DFT results

* rock-salt germanium selenide (Fm-3m): DFT-LDA average volume per atom 20.9 Å^3/atom [experimental value: GeSe (Pnma): volume = 22.91 Å³/atom (diffraction)]
* CdIn4As4S (R3m): DFT-LDA average volume per atom 27.0 Å^3/atom
* Na2YSe2F (Cmmm): DFT (PBEsol) average volume per atom 23.6 Å^3/atom
* ZrTiCN (P4/mmm): MACE-MPA-0 (machine-learned potential) average volume per atom 11.3 Å^3/atom
* trigonal selenium, at 0.5 GPa: r2SCAN+D3(BJ) average volume per atom 26.0 Å^3/atom [experimental value: Se (P3221) at ambient pressure: volume = 27.10 Å³/atom (diffraction)]
* KLaBiTaO6 (P4mm): DFT (PBE) (remark: doubtful) average volume per atom 16.6 Å^3/atom
* TiVO3 (R3c): DFT (PBE) average volume per atom 10.3 Å^3/atom
* Sc2In3AlN6 (Pmmm): r2SCAN meta-GGA average volume per atom 11.6 Å^3/atom
* cubic perovskite SrNbO3 (Pm-3m): SevenNet-l3i5 (machine-learned potential) average volume per atom 13.7 Å^3/atom [experimental value: SrNbO3 (Pnma): volume = 13.07 Å³/atom (diffraction)]
* Ag3Sb (Pmmn): PET-MAD-S 1.6 (machine-learned potential) average volume per atom 19.3 Å^3/atom [experimental value: volume = 19.03 Å³/atom (diffraction)]
* Sc5InN6 (P2/m): DFT (PBE) average volume per atom 11.8 Å^3/atom
* SrSc2TiO6 (Pmc21): DFT (PBEsol) average volume per atom 11.6 Å^3/atom